DFT results

Within rev-vdW-DF2, ZnSiN₂ (zinc silicon nitride) (space group P6̄m2) is found to have an E_form of 0.38 eV/atom.
CdCaF₄ (space group P4/mmm) (+0.8% equibiaxial strain in (100)) was studied in DFT-LDA, where its conduction-band effective mass equals 0.49 m_e.
An isolated sheet of ZrHfSe₄ (+3% in-plane biaxial strain) was studied in rSCAN, where its E_vac − E_CBM equals 5.07 eV.
NbZrN₂ (space group P3̄m1) was studied in optB86b-vdW, where its calculated E_gap equals 0.00 eV.
Within MACE-MPA-0 (machine-learned potential), In2TeS (space group P4/mmm) is found to have an E_form of -0.09 eV/atom.
wurtzite SiGe (space group P63mc) was studied in optB88-vdW, where its average volume per atom equals 21.8 Å³/atom.
In the lab, unstrained GaInP2 (CuPt-ordered, R3m) shows a band gap of 1.8 eV (298 K, approximate, spontaneously ordered sample). Within GLLB-SC, CuPt-ordered GaInP₂ (ε_biax = +3% in the (0001) plane, all other strains zero) is found to have a calculated E_gap of 1.13 eV.
Al₂BN₃ (space group P3m1) (P = 8 GPa) was studied in GGA-PBEsol, where its direction-averaged hole mass m_h (harmonic mean) equals 0.870 m_e.
Within DFT-LDA, MoTiHf₂Si₄ (space group Pmmm) (P = 8 GPa) is found to have a density of states N(E) averaged over approximately E_F ± 0.2 eV of 0.620 states/eV per atom.
Experimentally, BaTiO3 (P4mm) at ambient pressure has a volume of 12.86 Å³/atom (diffraction). tetragonal perovskite barium titanate (P = 7.5 GPa) was studied in PET-OMat-S (machine-learned potential), where its average volume per atom equals 12.7 Å³/atom.
Within GGA-PBEsol, hexagonal Cu₅Gd is found to have a net magnetization of 1.21 μB/atom.
TiSiC₂ (space group P3m1) was studied in GGA-PBEsol (remark: doubtful), where its direction-averaged hole mass m_h (harmonic mean) equals 4.648 m_e.
MgKSb (space group P4/nmm) (ε_biax = -4.5% in the (110) plane, all other strains zero) was studied in DFT-LDA, where its direction-averaged hole mass m_h (harmonic mean) equals 0.483 m_e, its strain-induced change in total energy equals 30.51 meV atom⁻¹ and its average of the two in-plane principal stresses (tension taken as positive) equals -4.081 GPa.
Within revPBE+D3(BJ), Sb₂AsPO₁₀ (space group C2) (-2.25% [001] uniaxial strain) is found to have a calculated smallest direct gap of 2.211 eV.
Within PET-OMAD-S (machine-learned potential), TaNb2C3 (space group Immm) (+2% biaxial strain in the (001) plane) is found to have a strain-induced change in total energy of 13.41 meV atom⁻¹ and an average of the two in-plane principal stresses (tension taken as positive) of 9.344 GPa.
PbGeSiN₄ (space group Pm) was studied in MACE-MPA-0 (machine-learned potential), where its Voigt–Reuss–Hill shear modulus equals 33.13 GPa, its isotropic Young's modulus in the Voigt–Reuss–Hill (VRH) scheme equals 88.91 GPa, its ν (Hill average) equals 0.342, its polycrystalline P-wave velocity equals 4.706 km s⁻¹, its transverse sound velocity v_t of the polycrystalline aggregate equals 2.307 km s⁻¹ and its Θ_D (elastic) equals 321.0 K.
Cu3NbS2Te2 (space group Cmm2) was studied in GGA-PBE, where its average volume per atom equals 22.9 Å³/atom.
Zr₃HfSi₂Ge₂ (space group Pm) was studied in LAK, where its calculated E_gap equals 0.00 eV.
W₅HfN₆ (space group P3̄1m) was studied in MACE-MPA-0 (machine-learned potential), where its elastic constant C44 equals 194.6 GPa.
GaBNP (space group P3m1) (P = 15 GPa) was studied in MACE-MPA-0 (machine-learned potential) (remark: without LO-TO splitting), where its highest-frequency Γ mode without LO–TO splitting equals 657 cm^-1.
Within GGA-PBE, orthorhombic CsPbBr3 (space group Pnma) (-1.2% biaxial strain in the (001) plane) is found to have a strain-induced change in total energy of 0.868 meV atom⁻¹ and an average of the two in-plane principal stresses (tension taken as positive) of -0.305 GPa.
Ca3Ga (space group Fm-3m) (at 6 GPa) was studied in BLYP, where its average volume per atom equals 26.0 Å³/atom.
In the lab, CuZn (Pm-3m) shows a band gap of 0 eV (metallic, no gap). Within r²SCAN+rVV10, β-brass (CuZn) is found to have a calculated E_gap of 0.00 eV.
Within GGA-PBE, AlInS₃ (space group R3̄c) is found to have an E_form of -0.66 eV/atom.
Within vdW-DF2, O1-NiO2 (space group P-3m1) is found to have an E_form of -0.92 eV/atom.
Nb2S5 (space group I4/mmm) was studied in MACE-MPA-0 (machine-learned potential), where its min. optical phonon freq. at Γ (imag. as negative) equals -94.29 cm^-1.
AlGaB₂N₄ (space group Cm) (Cm-ordered, unlike-pair fraction 46%) was studied in HSE06@PBE, where its calculated E_gap equals 5.27 eV.
Within GGA-PBEsol, baddeleyite-type hafnium oxide is found to have a d_min(Hf–any atom) of 2.029 angstrom.
As measured, unstrained Cs2TeCl6 (K2PtCl6 type, Fm-3m) has a density of 3.49 g/cm³ (298 K, pycnometry in toluene). vacancy-ordered double perovskite cesium tellurium chloride (space group Fm3̄m) (-1% equibiaxial strain in (001)) was studied in GGA-PBEsol, where its D_calc equals 3.594 g/cc, its average distance from each atom to its closest neighbor equals 2.789 angstrom, its smallest first-neighbour distance of chlorine equals 2.542 angstrom, its distance from chlorine to the furthest atom in its first coordination sphere equals 2.547 angstrom and its relative change in the (001) interplanar spacing equals 0.912 %.
Au2PbPBi (space group Amm2) was studied in GGA-PBE, where its E_form equals 0.12 eV/atom.
Within r2SCAN meta-GGA, CoCdO₂ (space group R3m) (remark: not the ground state) is found to have a net magnetization of 0.75 μB/atom.
Within r2SCAN meta-GGA, EuSnNP (space group P3m1) (remark: doubtful) is found to have a spin polarisation of the electronic states near the Fermi level of 72.91 %.